First-principles data

We ran PBE0 on substitutional chlorine on the fluorine site (site 2 of 6) in Ag3SbF12 (P-1, no. 2) (1 out of 24) and found that its calculated widest band gap in the vicinity of the Fermi level is 2.120 eV and its calculated E_gap (HOMO-LUMO) is 0.740 eV. When substitutional bismuth on the lead site in PbCdNa2O4 (P2/m, no. 10) (1 out of 4) is calculated with HISS (remark: doubtful), the calculated widest band gap in the vicinity of the Fermi level is 1.284 eV. When a neutral selenium vacancy defect in cobalt phosphoselenide (P2_13, no. 198) (48-atom supercell) is calculated with AK13, the calculated widest band gap in the vicinity of the Fermi level is 0.450 eV and the calculated E_gap (HOMO-LUMO) is 0.450 eV. We ran HSE06 hybrid DFT on a neutral yttrium vacancy defect in YLi2RbCl6 (R-3, no. 148) (40-atom supercell) and found that its calculated widest band gap in the vicinity of the Fermi level is 4.878 eV, its calculated E_gap (HOMO-LUMO) is 0.912 eV, its cell spin magnetic moment is 3 μ_B and its maximum site-projected spin moment is 0.380 μ_B. When substitutional selenium on the sulfur site (site 2 of 3) in a sheet of W2S3Te (16.7% Se doping) is calculated with HISS (remark: doubtful: the k-mesh, or the interpolation on it, may be too coarse), the calculated widest band gap in the vicinity of the Fermi level is 2.173 eV and the calculated E_gap (HOMO-LUMO) is 2.173 eV. When a neutral oxygen vacancy defect in GaCoB2O6 (R-3, no. 148) (40-atom supercell) is calculated with DD-PBE0 (remark: doubtful), the calculated widest band gap in the vicinity of the Fermi level is 1.135 eV. We ran DFT (PBEsol) on a neutral magnesium-on-zinc antisite defect in ZnMgS2 (I-42d, no. 122) (32-atom supercell) and found that its calculated widest band gap in the vicinity of the Fermi level is 2.776 eV and its calculated E_gap (HOMO-LUMO) is 2.776 eV. When a neutral oxygen vacancy defect in AsOF (Pna2_1, no. 33) (24-atom supercell) is calculated with r²SCAN+D3(BJ)-ATM, the calculated widest band gap in the vicinity of the Fermi level is 3.058 eV and the calculated E_gap (HOMO-LUMO) is 3.058 eV. Measurements on undoped CdSiP2 (chalcopyrite, I-42d) find a band gap of 2.1 eV (77 K, pseudodirect). We ran SCAN+rVV10 on substitutional manganese on the silicon site in cadmium silicon diphosphide chalcopyrite (1 out of 10) and found that its calculated widest band gap in the vicinity of the Fermi level is 0.898 eV and its calculated E_gap (HOMO-LUMO) is 0.000 eV. We ran optB88-vdW on VCu2AgSe4 (P-42m, no. 111) and found that its calculated widest band gap in the vicinity of the Fermi level is 0.698 eV and its calculated E_gap (HOMO-LUMO) is 0.698 eV. Measurements on undoped SiC (phase not stated) find a band gap of 3.0 eV (298 K). When a neutral Si-on-C antisite (next to 1 C) in SiC (Amm2) (48-atom cell) is calculated with r²SCAN+rVV10 (remark: doubtful: the cell isn't fully relaxed), the calculated widest band gap in the vicinity of the Fermi level is 0.531 eV and the calculated E_gap (HOMO-LUMO) is 0.531 eV. In the lab, SnHgBaS4 (Ama2) shows a band gap of 2.77 eV (powder). We ran HISS on SnHgBaS4 (Ama2, no. 40) and found that its calculated widest band gap in the vicinity of the Fermi level is 3.477 eV and its calculated E_gap (HOMO-LUMO) is 3.477 eV. We ran HSE06 hybrid DFT on a neutral magnesium self-interstitial in Cd4MgSeTe4 (Cm, no. 8) (30-atom supercell) and found that its calculated widest band gap in the vicinity of the Fermi level is 0.886 eV and its calculated E_gap (HOMO-LUMO) is 0.867 eV. When Ir substituting for Ag in Ag2O3 (Fdd2) (1 in 12) is calculated with DD-PBE0+SOC, the calculated widest band gap in the vicinity of the Fermi level is 0.450 eV and the calculated E_gap (HOMO-LUMO) is 0.450 eV. When CaCrP2O7 (P-1) is calculated with r2SCAN meta-GGA (remark: not the ground state), the calculated widest band gap in the vicinity of the Fermi level is 1.762 eV and the calculated E_gap (HOMO-LUMO) is 1.762 eV. When SrRbSb (P4/nmm, no. 129) is calculated with DFT (PBEsol), the calculated widest band gap in the vicinity of the Fermi level is 1.184 eV and the calculated E_gap (HOMO-LUMO) is 1.184 eV. We ran HSE06 hybrid DFT on substitutional hafnium on the titanium site in a sheet of TiS2I2 (1 out of 8) and found that its calculated widest band gap in the vicinity of the Fermi level is 1.815 eV and its calculated E_gap (HOMO-LUMO) is 1.815 eV. When Fe2BaF8 (C2, no. 5) is calculated with HSE06 hybrid DFT, the calculated widest band gap in the vicinity of the Fermi level is 5.239 eV, the calculated E_gap (HOMO-LUMO) is 5.239 eV and the maximum site-projected spin moment is 4.219 μ_B. In the lab, undoped Y2O3 (Ia-3) shows a band gap of 5.5 eV. When substitutional niobium on the yttrium site in A-type yttrium(III) oxide (1 out of 18) is calculated with r2SCAN meta-GGA, the calculated widest band gap in the vicinity of the Fermi level is 3.033 eV and the calculated E_gap (HOMO-LUMO) is 1.337 eV. When substitutional zinc on the iron site in Fe2Cs4O5 (C2/c, no. 15) (1 out of 8) is calculated with HISS (remark: not the ground state; doubtful), the calculated widest band gap in the vicinity of the Fermi level is 2.168 eV. When Sr3SSe2 (P-3m1, no. 164) is calculated with HSE06 hybrid DFT, the calculated widest band gap in the vicinity of the Fermi level is 3.137 eV and the calculated E_gap (HOMO-LUMO) is 3.137 eV. When ZnGePAs (I2_12_12_1, no. 24) is calculated with LC-ωPBE, the calculated widest band gap in the vicinity of the Fermi level is 5.932 eV and the calculated E_gap (HOMO-LUMO) is 5.932 eV. When a neutral thallium-on-bromine antisite defect in CdTlAsBr6 (P312, no. 149) (27-atom supercell) is calculated with HSE06 hybrid DFT (remark: doubtful), the calculated widest band gap in the vicinity of the Fermi level is 1.770 eV. We ran HSE06 hybrid DFT on a neutral oxygen vacancy defect (site 3 of 3) in FeTeO3F (P2_1/c, no. 14) (48-atom supercell) (remark: not the ground state; doubtful) and found that its calculated widest band gap in the vicinity of the Fermi level is 1.027 eV.